compound	space group	case	method	volume per atom [Å³ per atom]	experiment
Ti2N2O	Cmc2_1	-	DFT-PBE	16.7	-
ScY2AlO6	R3	-	MACE-MPA-0 (machine-learned potential)	12.4	-
hexagonal ZnIn2S4	P6_3mc	-1% uniaxial strain along [1-100]	optB88-vdW	23.8	unstrained ZnIn2S4 (P63mc): volume 22.63 Å³/atom (diffraction)
ordered Ta0.5Nb0.5P	P-6	-	DFT-PBEsol	17.6	-
ordered AlP0.5As0.5	R3m	+1.5% uniaxial strain along [0001]	DFT-PBEsol	21.8	-
beta-brass (ZnCu)	-	-	DFT-PBE	13.1	volume 12.77 Å³/atom (diffraction)
NbSiC2	P3m1	-	SevenNet-0 (machine-learned potential)	12.3	-
C	Fd-3m	-0.5% biaxial strain in the (111) plane	r²SCAN+D3(BJ)	5.6	unstrained C (Fd-3m): volume 5.67 Å³/atom (293 K, diffraction)